We ran DFT-r2SCAN on ordered BaGa$_{2}$Se$_{1.5}$S$_{0.5}$Te$_{2}$ in Pm and found that its computed band gap is 1.5 eV.

We ran r2SCAN+rVV10 on Al1 Co3 Mn2 in Cmmm (+0.75% biaxial strain in the (100) plane) and found that its computed band gap is 0.0 eV.

We ran DFT-r2SCAN on YAgSi in P-62m and found that its computed band gap is 0.0 eV.

In experiments on Fe3O4 (Fd-3m), the saturation moment per atom is 0.57 μB (inverse spinel, 0 K, rounded value). We ran DFT (LDA) on magnetite (iron(II,III) oxide) in Fd-3m and found that its net magnetic moment is 0.9 μB/atom.

We ran DFT-PBEsol on Bi1 Ni1 Pd1 in P-62m and found that its elastic constant C44 is 15.01 GPa, its Poisson's ratio (Hill average) is 0.420, its longitudinal speed of sound in a polycrystal is 3.076 km/s, its transverse speed of sound in a polycrystal is 1.145 km/s and its elastic Debye temperature is 149.9 K.

In experiments on CdAl2S4 (I-4), the band gap is 3.82 eV (single crystal, 295 K, transmittance and reflectance). When cadmium thioaluminate in P-42m is calculated with DFT-HSE06, the computed smallest direct gap is 3.574 eV.

When Ir1 W7 in C2/m is calculated with DFT-PBEsol, the volume is 16 Å³/atom.

When BaRhNiGa2 in I-4m2 is calculated with DFT-PBEsol, the volume is 20 Å³/atom.

When Bi1 La1 Li2 Te4 in P2/m is calculated with DFT-PBEsol (remark: doubtful), the hole mass (harmonic mean over directions) is 0.263 m_e.

When Au2 Cu1 Mo1 in P4mm is calculated with MS-PBEl, the density of states within about 0.2 eV of the Fermi level is 0.538 states/eV per atom.

Experiment gives unstrained ZnSnO3 (R-3) a band gap of 3.7 eV (powder, optical absorption). When zinc metastannate in Amm2 (on the lattice of ZnGeO3) is calculated with mBJ, the computed band gap is 2.1 eV.

When Br2 F4 Rb2 Se1 in I4/mmm is calculated with DFT-r2SCAN (remark: doubtful), the mean electron effective mass is 0.60 m_e.